Calculated properties

We ran WC on GaAl2NP2 (space group P3m1) and found that its formation enthalpy is -0.52 eV/atom.
When GePdSi (space group P4/nmm) is calculated with MACE-MPA-0 (machine-learned potential), the formation enthalpy is 0.01 eV/atom.
When BaMg3S4 (space group Pm-3m) is calculated with r2SCAN meta-GGA (remark: doubtful: it includes the strain energy of another functional's geometry), the formation enthalpy is -1.49 eV/atom.
We ran AM05 on CsK2Sb (space group Fm-3m) and found that its formation enthalpy is -0.51 eV/atom.
We ran DFT-LDA on ordered Ta0.5Nb0.5C (space group R-3m) and found that its formation enthalpy is -0.66 eV/atom.
We ran GGA-PBEsol on Ta2RhCu (space group I4/mmm) and found that its formation enthalpy is -0.16 eV/atom.
We ran GGA-PBE on Ga3BP4 (space group P-43m) and found that its formation enthalpy is -0.27 eV/atom.
When CdS (space group P63/mmc) is calculated with PET-OMat-S (machine-learned potential), the formation enthalpy is -0.47 eV/atom. Measurements on CdS (hexagonal, P63mc) find a formation enthalpy of -161.9 kJ/mol.
When HfWN (space group P3m1) is calculated with GGA-PBEsol, the formation enthalpy is -0.78 eV/atom.
When WRuSi (space group F-43m) is calculated with PET-OMat-S (machine-learned potential), the formation enthalpy is -0.14 eV/atom.
We ran revTPSS on TiS2 (space group I41/amd) and found that its formation enthalpy is -1.18 eV/atom. In experiments on TiS2 (P-3m1), the formation enthalpy is -407 kJ/mol (powder, thermochemical tables of Kubaschewski et al.).
When Hf3TiC4 (space group Pm-3m) is calculated with r2SCAN meta-GGA (remark: doubtful: it includes the strain energy of another functional's geometry), the formation enthalpy is -1.10 eV/atom.
We ran GGA-PBEsol on moissanite-6H (SiC) (P63mc (form 2) before relaxation) and found that its formation enthalpy is -0.27 eV/atom. As measured, it has a formation enthalpy of -65.2 kJ/mol (6H, 298 K).
When ZrNbC2 (space group P4/nmm) (superlattice with a 2 + 2 repeat) is calculated with PBE+SOC (remark: doubtful: it includes the strain energy of another functional's geometry), the formation enthalpy is -0.75 eV/atom.
When Cr3Si (space group Pm-3n) is calculated with r2SCAN meta-GGA, the formation enthalpy is -0.15 eV/atom. Experiment gives it a formation enthalpy of -141.5 kJ/mol (298 K).
When rutile-type SiO2 is calculated with DFT-LDA, the formation enthalpy is -3.15 eV/atom. When it is measured, the formation enthalpy is -874.4 kJ/mol, or -3.0207 eV/atom (stishovite, 298 K).